{"formula": "tetragonal Ti2Tl", "sg": "#139", "xc": "HSE", "wavenumber of the lowest-lying optical phonon at the Brillouin zone centre (negative if imaginary) [cm⁻¹]": 152.7}
{"formula": "anatase titanium dioxide", "case": "ε_[001] = +1.6%, uniaxial", "xc": "DFT-LDA", "energy difference ΔE with respect to the unstrained lattice [meV atom⁻¹]": 0.910, "axial stress under uniaxial loading (tensile positive) [GPa]": 1.664}
{"formula": "orthorhombic copper(II) selenide", "sg": "#59", "case": "with the lattice vectors of CuTe", "experiment": "unstrained CuSe (hexagonal CuSe, P63/mmc): highest zone-centre phonon = 262 cm⁻¹ (powder, micro-Raman spectroscopy)", "xc": "DFT-LDA", "remark": "without LO-TO splitting", "highest optical phonon frequency at Γ [cm⁻¹]": 241}
{"formula": "tetragonal CrMnAl", "sg": "#107", "xc": "LAK", "theoretical bandgap [eV]": 0.00}